At the DFT (PBEsol) level, P substituting for O (site 1 of 2) in La2CdZnAs2O2 [P-4m2] (1 in 16) shows a calculated largest energy gap near the Fermi level of 0.695 eV and a calculated E$_{LUMO}$ − E$_{HOMO}$ of 0.000 eV.
According to DD-r2SCANH, a Fe-on-Si substitution (Fe$_{\mathrm{Si}}$) in trigonal Mg$_2$SiO$_4$ [P$\bar{3}$m1] (1 in 6) (remark: doubtful) has a calculated largest energy gap near the Fermi level of 3.812 eV. Measurements on undoped Mg2SiO4 (forsterite, Pnma) find a band gap of 8.7 eV (300 K, normal-incidence specular reflectance).
According to r2SCAN meta-GGA, a Si-on-Sn substitution (Si$_{\mathrm{Sn}}$) in rhombohedral PbSnO$_3$ [R$\bar{3}$c] (1 in 6) has a calculated largest energy gap near the Fermi level of 2.141 eV and a calculated E$_{LUMO}$ − E$_{HOMO}$ of 2.141 eV. In the lab, undoped PbSnO3 (Fd-3m) shows a band gap of 2.8 eV (powder, UV-vis diffuse reflectance).
According to DD-PBE0, tetragonal Cd$_2$HgZnTe$_4$ [P$\bar{4}$2m] has a calculated largest energy gap near the Fermi level of 0.927 eV and a calculated E$_{LUMO}$ − E$_{HOMO}$ of 0.927 eV.
According to HSE06+D3(BJ), orthorhombic ScSCl [Pmmn] has a calculated largest energy gap near the Fermi level of 3.072 eV and a calculated E$_{LUMO}$ − E$_{HOMO}$ of 3.072 eV.
At the r2SCAN+D3(BJ) level, Rb2AgTaS4 [P-1] shows a calculated largest energy gap near the Fermi level of 2.840 eV and a calculated E$_{LUMO}$ − E$_{HOMO}$ of 2.840 eV.
According to DFT (PBEsol), an Al-on-Cd substitution (Al$_{\mathrm{Cd}}$) (site 3 of 3) in monoclinic Cd$_3$HgZn$_4$S$_8$ [Pm] (1 in 6) has a calculated largest energy gap near the Fermi level of 1.138 eV and a calculated E$_{LUMO}$ − E$_{HOMO}$ of 0.000 eV.
According to HISS, Ti substituting for Zr in La2Zr2O7 [Fd-3m] (1 in 8) has a calculated largest energy gap near the Fermi level of 6.082 eV and a calculated E$_{LUMO}$ − E$_{HOMO}$ of 6.082 eV.